Simulation summary

Hf3Nb2C5 [R-3m] (at 5 GPa) was studied in optB88-vdW, where its calculated E_g equals 0.0 eV.
CuCdGaO3 [#156] (pressure: 4 GPa) was studied in AM05+U, where its calculated E_g equals 0.0 eV.
Al4AsSb3 [I-42m] (+2.4% biaxial strain in the (001) plane) was studied in PBE0@PBE, where its calculated E_g equals 2.0 eV.
Within LAK, LiFePO4 [Pnma] (+1% biaxial strain in the (001) plane) is found to have a calculated E_g of 1.2 eV.
Within hybrid DFT (HSE06), Cs2NaBiF6 [#225] (constrained to the Cs2CuBiF6 lattice) is found to have a calculated E_g of 6.4 eV.
rhombohedral BiAlO3 (uniaxially strained by +2.4% along [0001], zero transverse strain) was studied in GLLB-SC (remark: doubtful: the k-points may have missed a band edge, or a crossing of bands), where its calculated E_g equals 5.2 eV.
As measured, unstrained LiBO2 (P21/c) has an optical gap of 7.56 eV (vacuum-UV transmission cutoff). γ-LiBO2 (-0.5% uniaxial strain parallel to [001]) was studied in HSE06@PBE, where its calculated E_g equals 9.2 eV.
BeZnSeTe [#156] ((0001) biaxial strain, ε = -1.5%) was studied in optB88-vdW, where its calculated E_g equals 1.5 eV.